{"formula": "MoPt2-type Pt2V", "xc": "vdW-DF2", "lattice parameter a [Å]": 2.829, "b-axis lattice constant [Å]": 3.884, "c-axis lattice parameter [Å]": 8.756, "experiment": "a = 2.73, b = 3.8, c = 8.323 Å (diffraction, on the paper's own axes)"}
{"formula": "Ca2MgO7Si2", "sg": "P-42_1m", "xc": "r2SCAN+rVV10", "cohesive energy E_coh [eV per atom]": 6.25}
{"formula": "P2S6Zn2", "sg": "C2/m", "xc": "PBEsol", "E_form [eV per atom]": -0.44}
{"formula": "LiO8V3", "sg": "P2_1/m", "xc": "PBEsol", "remark": "the highest polar mode's", "ωTO(Γ) [cm^-1]": 1027}
{"formula": "cubic AsIn", "sg": "F-43m", "xc": "r2SCANh", "incompressibility [GPa]": 61, "experiment": "bulk modulus = 60 GPa (zincblende)"}
{"formula": "L12 AuCu3", "sg": "Pm-3m", "xc": "PBEsol", "E_form [eV per atom]": -0.04, "experiment": "formation enthalpy = -29 kJ/mol (320 K)"}
{"formula": "stephanite (Ag5S4Sb)", "xc": "OFR2", "volume [Å3/atom]": 20.5, "experiment": "volume = 21.06 Å³/atom (diffraction)"}
{"formula": "Ba2GdInSe5", "sg": "Cmc2_1", "xc": "r2SCANh", "lattice parameter a [Å]": 4.300, "b-axis lattice constant [Å]": 19.050, "c-axis lattice parameter [Å]": 13.433, "experiment": "a = 4.269, b = 18.79, c = 13.269 Å (153 K, diffraction, on the paper's own axes)"}
{"formula": "RbFeMo2O8", "sg": "P-3m1", "xc": "optB86b-vdW", "remark": "in its own antiferromagnetic order", "magnetization M [μB/atom]": 0.00}
{"formula": "TlCuSe2", "sg": "I-42d", "xc": "B3LYP", "volume [Å3/atom]": 27.3, "experiment": "volume = 24.81 Å³/atom (diffraction)"}
{"formula": "CKN", "sg": "Pmmn", "xc": "r2SCAN+D4", "volume [Å3/atom]": 22.5}
{"formula": "rutile O2Sn", "xc": "LDA", "lattice parameter a [Å]": 4.723, "c-axis lattice parameter [Å]": 3.190, "experiment": "a = 4.737, c = 3.186 Å (rutile, low temperature)"}
{"formula": "Ti2AlN", "sg": "P63/mmc", "xc": "BEEF-vdW", "lattice parameter a [Å]": 2.991, "c-axis lattice parameter [Å]": 13.645, "experiment": "a = 2.989, c = 13.615 Å (powder, XRD)"}
{"formula": "NbO6Sr2Yb", "sg": "P2_1/c", "xc": "PBE+D3", "E_form [eV per atom]": -3.03}
{"formula": "Co3Lu", "sg": "R-3m", "xc": "vdW-DF-cx", "volume [Å3/atom]": 13.5}
{"formula": "Si2ON2", "sg": "Cmc21", "xc": "vdW-DF2", "incompressibility [GPa]": 128}